First-principles data

Compound & Space group & Functional & Remark & K/G & v$_l$ [km s⁻¹] & Speed of sound (transverse waves) [km s⁻¹] & Average sound velocity [km s⁻¹] & Debye temperature [K] & Glass limit of κ$_{lat}$ [W/(m·K)] & experiment \\
\hline
triclinic CuS$_2$O$_7$ & P$\bar{1}$, no. 2 & r2SCAN & - & 2.05 & 4.65 & 2.53 & 2.82 & 351 & 0.95 & - \\
Ca2Zn & I4/mmm & r2SCAN & metallic, and in good metals electrons carry most of the heat & 1.46 & 4.37 & 2.62 & 2.89 & 277 & 0.55 & - \\
Ba2PdBi5 & I4mm & r2SCAN+rVV10 & metallic, and in good metals electrons carry most of the heat & 2.80 & 2.45 & 1.21 & 1.36 & 124 & 0.26 & - \\
BaRu2Al9 & P6/mmm & r2SCAN & metallic, and in good metals electrons carry most of the heat & 1.98 & 5.81 & 3.19 & 3.56 & 395 & 0.94 & - \\
HfMoMn & Imma & r2SCAN & metallic, and in good metals electrons carry most of the heat & 2.24 & 4.86 & 2.57 & 2.87 & 336 & 0.86 & - \\
tetragonal ZrCo$_4$Al$_8$ & I4/mmm, no. 139 & r2SCAN & metallic, and in good metals electrons carry most of the heat & 1.52 & 7.55 & 4.47 & 4.95 & 619 & 1.6 & - \\
tetragonal LaPd$_2$As$_2$ & P4/nmm, no. 129 & r2SCAN & metallic, and in good metals electrons carry most of the heat & 3.03 & 4.47 & 2.14 & 2.40 & 265 & 0.67 & LaPd2As2 (I4/mmm): Debye temperature 261 K (calorimetric, low-temperature specific heat) \\
tetragonal ZnInGaS$_4$ & I$\bar{4}$, no. 82 & r2SCAN & - & 1.80 & 4.43 & 2.50 & 2.78 & 292 & 0.65 & - \\
tetragonal ordered NiGa$_{0.2}$Al$_{0.8}$ & P4/mmm, no. 123 & r2SCAN & metallic, and in good metals electrons carry most of the heat & 2.29 & 6.51 & 3.42 & 3.82 & 500 & 1.4 & - \\
monoclinic Ca$_2$PtScO$_6$ & P2$_1$/c, no. 14 & r2SCAN & - & 2.18 & 6.84 & 3.65 & 4.08 & 532 & 1.5 & - \\
SrIrTeO6 & P-31c & r2SCAN & - & 2.28 & 5.06 & 2.66 & 2.98 & 366 & 0.98 & - \\
CaAgAl4 & Cmcm & r2SCAN & metallic, and in good metals electrons carry most of the heat & 1.57 & 6.04 & 3.55 & 3.93 & 436 & 1.0 & - \\